Formula; Space group; Case; Functional; Remark; Result; measured
D022 TaGa3; -; +2% (001) biaxial strain; MS2; -; density of states N(E) averaged over approximately E_F ± 0.2 eV 0.219 states/eV per atom; -
tetragonal Ba2ZrSnSe6; P4/mmm; -; SCAN; -; density of states N(E) averaged over approximately E_F ± 0.2 eV 0.357 states/eV per atom; -
rhombohedral tantalum disulphide; R-3m; -; PBE+D3(BJ); -; "density of states N(E) averaged over approximately E_F ± 0.2 eV 0.471 states/eV per atom; average electron speed at the Fermi level 5.488 10⁵ m/s; ħω_p (directional average) 4.756 eV; Drude plasma frequency for light polarized in the basal plane 5.695 eV; free-carrier plasma energy in the c direction 1.732 eV; direction-averaged ρλ 13.49 10⁻¹⁶ Ω m²"; TaS2 (P63/mmc): plasma energy = 2.98 eV (roughly, in the basal plane, from the integrated optical conductivity, on a single crystal)
monoclinic CoPd3GeSi3; Pm; -; LDA; -; density of states N(E) averaged over approximately E_F ± 0.2 eV 0.285 states/eV per atom; -
hexagonal NbCrAlC; P-6m2; -; r²SCAN; -; density of states N(E) averaged over approximately E_F ± 0.2 eV 0.600 states/eV per atom; -
gold; -; -; rSCAN; -; "density of states N(E) averaged over approximately E_F ± 0.2 eV 0.269 states/eV per atom; average electron speed at the Fermi level 14.27 10⁵ m/s; G_H 21.00 GPa; VRH Young's modulus 60.28 GPa; C11 172.3 GPa; C12 147.8 GPa"; shear modulus = 27 GPa (fcc), Young's modulus = 77 GPa (293 K), C11 = 186 GPa (fcc), C12 = 163.1 GPa (fcc, 298 K)
orthorhombic WTiO4; Cmmm; -; LDA; -; density of states N(E) averaged over approximately E_F ± 0.2 eV 0.620 states/eV per atom; -
rhombohedral PbRuAs2; R3m; under an applied pressure of 4 GPa; r²SCAN; -; density of states N(E) averaged over approximately E_F ± 0.2 eV 0.685 states/eV per atom; -
Os; P63/mmc; -; PBEsol; -; "density of states N(E) averaged over approximately E_F ± 0.2 eV 0.592 states/eV per atom; average electron speed at the Fermi level 7.995 10⁵ m/s"; -
hexagonal Ac3Ge; P63/mmc; in the Ac3Si lattice; AM05; doubtful; density of states N(E) averaged over approximately E_F ± 0.2 eV 1.073 states/eV per atom; -
tetragonal CdSbBiS; P4/nmm; under an applied pressure of 3 GPa; PBEsol; -; density of states N(E) averaged over approximately E_F ± 0.2 eV 0.146 states/eV per atom; -
A15 Mo3Ga; Pm-3n; -; r²SCAN; -; density of states N(E) averaged over approximately E_F ± 0.2 eV 0.433 states/eV per atom; -